First-principles data

- ordered Cs0.5Rb0.5SnBr3 in R32: LDA ΔEf -1.59 eV atom⁻¹
- Al4Cu2Ir in Cmmm: HSE06 mean atomic volume 14.4 Å³ per atom
- orthorhombic tridymite (SiO2) in C2221, -1% biaxial strain in the (100) plane: HSE06 maximum first-shell bond length around silicon 1.611 Å, strain component in the direction normal to (100) -0.535 %
- tetragonal IrTi: PBEsol mean atomic volume 14.6 Å³ per atom; vs lab value: volume 14.74 Å³/atom (diffraction)
- LiSScSe in R3m: LAK computed lowest direct bandgap 2.653 eV
- Ga2O3 in Ia-3: WC computed Eg 2.50 eV; vs lab value: Ga2O3 (monoclinic beta, C2/m): band gap 4.56 eV (ceramic, UV-vis absorption)
- Li4CaSb2 in R-3m: PBEsol harmonic mean of the directional hole effective masses 0.265 mₑ, arithmetic mean of the Voigt and Reuss shear moduli 27.90 GPa, E_VRH 65.58 GPa, elastic tensor component C11 83.32 GPa, elastic tensor component C12 13.80 GPa
- CdZn5S4Se2 in P3m1, +2.25% shear strain between [0001] and [11-20]: r2SCAN total (electronic + ionic) dielectric constant 9.0
- MgZrIrTl in F-43m: LDA (remark: without LO-TO splitting) highest optical phonon frequency at Γ 283 1/cm
- BeTe4Zn3 in Pm: PBEsol computed lowest direct bandgap 1.623 eV
- CdNiSnSe4 in I-4: WC (remark: not the ground state) mean atomic volume 25.5 Å³ per atom
- CoPd5 in Cmmm: HSE06 (remark: without LO-TO splitting) highest optical phonon frequency at Γ 219 1/cm